DFT results

compound; space group; case; measured; method; remark; result
SnGe3; #160; As substituting for Ge (As_Ge) (next to 1 Ge and 3 Sn), 1 out of 21; -; DFT-PBE; -; "lattice parameter a 4.249 Å; unit-cell edge length c 20.91 Å; mean distance between the dopant and its 4 nearest neighbours 2.652 Å; change in average atomic volume 0.862 %"
Sr2HfO4; P42/ncm; neutral O vacancy (site 3 of 3), 28-atom cell; -; DFT-PBEsol; -; "average outward breathing displacement of the defect's nearest neighbours -0.030 Å; maximum displacement of a host atom from its unrelaxed position 0.051 Å"
ScIn3Te4; -; (100) thin film, ~8 Å thick; -; DFT (LDA); -; theoretical band-gap energy 0.6 eV
4H-SiC; #186; -; SiC (3C, F-43m): smallest direct gap = 6.0 eV (298 K); PBE0@PBE; -; theoretical direct gap Eg,dir 5.046 eV
LiMg14Zr; #38; neutral Mg vacancy (V_Mg) (site 2 of 7), 32-atom simulation cell, with respect to the elemental phases; -; DFT-PBEsol; -; formation enthalpy 0.9 eV
rutile-type CoF2; -; (100) face, 4.6 Å thin film; -; DFT-PBEsol; -; surface energy 0.7 J m-2
AlN; -; neutral N vacancy (V_N) in a sheet, 32 atoms/cell; -; DFT (LDA); -; WF 2.9 eV
Al7P3As4; #5; -; -; DFT-PBE; -; formation enthalpy -0.5 eV atom⁻¹
TiMo3N4; #187; neutral N vacancy (V_N) (next to 6 Mo), +1.5% biaxial (0001) strain, 32-atom supercell, elemental reference states; -; DFT-PBE; -; formation enthalpy 1.6 eV
Sc3AlIn2N6; #8; -; -; vdW-DF-cx; -; average electron effective mass 0.49 m_0
anatase TiO2; I41/amd; neutral Ti vacancy, 30-atom cell, O-rich; -; DFT (r2SCAN); doubtful: it includes the strain energy of another functional's geometry; formation enthalpy 6.9 eV
hcp Au; -; (0001) face, 7.2 Å thin film; Au (fcc, Fm-3m): mean surface energy = 1.4 J/m²; DFT (LDA); doubtful: it includes the strain energy of another functional's geometry; surface energy 1.1 J m-2
MnNiF4; #65; -; -; DFT-PBEsol; not the ground state; "lattice parameter a 6.699 Å; b lattice parameter 6.757 Å; unit-cell edge length c 3.174 Å"
Zn2PI; #160; atomically thin sheet, 2-layer-thick film; -; r²SCAN+D3(BJ); doubtful; electron affinity (EA) 2.6 eV
In2Ga2AlP5; #160; (11-20) face, 8.0 Å thin film; -; DFT (LDA); -; ionisation energy 5.6 eV
Pt2Al3; #164; neutral Al vacancy (V_Al) (6-fold site), supercell size: 30 atoms, chemical potential limit: Pt-rich; -; SevenNet-0 (machine-learned potential); -; formation enthalpy -0.1 eV
Cd2ZnS2Se; #44; (100) face, 4.1 Å thin film; -; DFT-PBEsol; -; electron affinity (EA) 3.7 eV
GaAl2N3; #186; neutral N vacancy (V_N) (next to 3 Al and 1 Ga), 48 atoms/cell; -; DFT-PBEsol; -; "average outward breathing displacement of the defect's nearest neighbours -0.041 Å; maximum displacement of a host atom from its unrelaxed position 0.135 Å"
PdNiGeSi; #31; (010) face, 17.2 Å thin film; -; DFT-PBE; -; "mean nearest-neighbour distance 2.387 Å; extent of the slab's atomic coordinates along the surface normal 16.32 Å; shortest nearest-neighbor distance 2.288 Å"
B2 AuZn; -; neutral Zn vacancy (V_Zn), 32 atoms/cell; -; DFT-PBE; -; density of states within about 0.4 eV of the Fermi energy 0.256 states/eV per atom
Al2O3; R3m; -; Al2O3 (R-3c): volume = 8.50 Å³/atom (diffraction); MACE-MPA-0 (machine-learned potential); -; cell volume per atom 9 Å3/atom
Cd8Zn4Se5S3Te4; #1; -; -; DFT-PBEsol; -; "lattice parameter a 8.098 Å; b lattice parameter 8.501 Å; unit-cell edge length c 10.99 Å"
MgCdTe2; #156; -; -; DFT-PBEsol; -; "lattice parameter a 4.576 Å; unit-cell edge length c 7.463 Å"
TiPdSi2; Pmc21; (010) surface, 9.5 Å film; -; optB88-vdW; doubtful: it includes the strain energy of another functional's geometry; surface energy 1.5 J m-2